Ta2FeCoNi4 [#65] by HSE06 (remark: doubtful: the cell isn't fully relaxed) -> density of states within about 0.4 eV of the Fermi energy 0.431 states/eV per atom, spin polarization near the Fermi level -44.26 %, largest on-site spin moment 3.186 μB, mixing energy relative to TaCoNi2 and TaFeNi2 in the I4/mmm structure -72.54 meV atom⁻¹
Sc2HfGa5 [I4mm] by PET-OMat-S (machine-learned potential) -> elastic stiffness c44 16.77 GPa, ν (Hill average) 0.367, speed of sound (longitudinal, polycrystalline) 4.104 km s⁻¹, vt (polycrystal) 1.882 km s⁻¹, ΘD (elastic) 239.6 K
Pb2TeCl2 [P-3m1] by LDA -> cell volume per atom 29.1 Å³/atom
Te [Fmmm] by rev-vdW-DF2 -> cell volume per atom 31.2 Å³/atom; vs experiment: Te (P3121): volume = 34.00 Å³/atom (diffraction)
TaIrCoNi [#119], same cell size and shape as TaIrPtNi by HSE06 -> computed E_gap 0.00 eV
Ta2NbC2Si [#107] by r2SCAN -> cell parameter a 3.085 Å, unit-cell edge length c 17.72 Å, mass per unit volume 9.982 g/cm^3, avg. NN distance rNN 2.262 Å
CaMgGa3 [#119] by r2SCAN -> cell parameter a 4.255 Å, unit-cell edge length c 11.38 Å, mass per unit volume 4.408 g/cm^3, avg. NN distance rNN 2.702 Å
InCdF3 [Pm-3m] by r2SCAN -> directional harmonic mean hole mass ⟨1/mh*⟩⁻¹ 1.944 m₀
ordered SnS0.8Se0.2 [#166], same cell size and shape as Pb5S4Se by PBEsol (remark: without LO-TO splitting) -> highest Γ-point phonon frequency 204 cm-1
In2Al5As4P3 [#160] by SCAN+rVV10 -> directional harmonic mean hole mass ⟨1/mh*⟩⁻¹ 0.297 m₀
InAl2P2Sb [Cm] by LAK (remark: doubtful) -> directional harmonic mean hole mass ⟨1/mh*⟩⁻¹ 0.271 m₀
Au2SnSb [#166] by PBEsol -> room-temperature resistivity 11.7 μΩ-cm
Rb3LaF6 [#12] by PBEsol -> compression modulus 27 GPa
ordered Sr0.5Ca0.5O2 [#5], (001) in-plane biaxial strain of -1.5% by r2SCAN -> longest Sr bond length in the first coordination shell 2.564 Å, strain perpendicular to the (001) plane 1.386 %
L12 FePd3 [#221], pressurized to 2.5 GPa by PBEsol -> lowest optical-branch frequency at the BZ center (negative for an imaginary mode) 139.9 cm-1
Cd3Zn2Se2Te3 [#160], (0001) in-plane biaxial strain of -0.75% by r2SCAN -> cell volume per atom 29.7 Å³/atom